First-principles data

Q: What does HSE06 give for silver replacing strontium in cubic SrF2 in Fm-3m (site fraction 1/8)?
A: The calculated widest gap in the density of states around EF is 4.766 eV, the calculated energy gap between occupied and unoccupied states is 2.702 eV, the total magnetic moment per cell is 1 Bohr magnetons and the largest single-site spin moment (m_max) is 0.680 Bohr magnetons.

Task: estimate the PET-MAD-S 1.6 (machine-learned potential) result for a (10-10)-oriented surface of trigonal B6N3As2P in P31m (4.5 Å slab).
Answer: surface energy -0.17 J m-2

Q: What does PBE give for a (11-20)-oriented surface of rhombohedral NiHg2CdPb2 in R-3m (4.6 Å slab) (remark: doubtful: it includes the strain energy of another functional's geometry)?
A: The surface energy is 0.65 J m-2.

In the lab, SiO2 (P42/mnm) shows an optical gap of 8.75 eV (single crystal, 290 K, optical absorption threshold).
Task: estimate the PBE+D3(BJ) result for stishovite (SiO2).
Answer: calculated widest gap in the density of states around EF 5.437 eV and calculated energy gap between occupied and unoccupied states 5.437 eV